First-principles data

Task: estimate the hybrid DFT (HSE06) result for cubic scandium mononitride (-1.5% isotropic strain within the (110) plane) (remark: without LO-TO splitting).
Answer: highest zone-center phonon frequency 357 cm⁻¹
When ScN (Fm-3m) is measured, the highest zone-centre phonon is 340.7 cm⁻¹ (film, spectroscopic ellipsometry).

Task: estimate the DFT (r2SCAN) result for SnO2 in P1 (remark: without LO-TO splitting).
Answer: highest zone-center phonon frequency 886 cm⁻¹
As measured, SnO2 (rutile, P42/mnm) has a highest zone-centre phonon of 776 cm⁻¹ (single crystal, B2g, Raman).

Task: estimate the DFT-PBEsol result for trigonal magnesia in P3m1 (remark: without LO-TO splitting).
Answer: highest zone-center phonon frequency 660 cm⁻¹
When MgO (rocksalt, Fm-3m) is measured, the highest zone-centre phonon is 396 cm⁻¹ (single crystal, 300 K, infrared spectroscopic ellipsometry).

Q: What does SevenNet-l3i5 (machine-learned potential) give for ZnScAlSSe3 in P1 (remark: without LO-TO splitting)?
A: The highest zone-center phonon frequency is 399 cm⁻¹.